DFT results

DFT-PBEsol gives ordered K0.6Na0.4Br (space group I4/mmm) a directionally averaged hole effective mass (harmonic mean) of 1.301 m0.

PBEsol+SOC gives Rb2LiCrH6 (space group P-3m1) a maximum spin magnetic moment on a single atom of 2.852 Bohr magnetons and a largest magnitude of the atomic orbital moment μL of 0.017 Bohr magnetons.

In the lab, Mn3Ge (P63/mmc) shows an ordered moment of 2.5 μB (for Mn, roughly, at 100 K, by neutron diffraction, on a powder). DFT-PBEsol gives Mn3Ge (space group P63/mmc) (at 4 GPa) an average DOS within approximately ±0.2 eV of the Fermi level of 1.286 states/eV per atom, a spin polarisation of the electronic states near the Fermi level of 54.51 % and a maximum spin magnetic moment on a single atom of 1.416 Bohr magnetons.

MN15-L predicts that Hf2Sn (space group I4/mmm) (-1.5% biaxial strain in the (001) plane) has an average vF of 3.421 10⁵ m/s.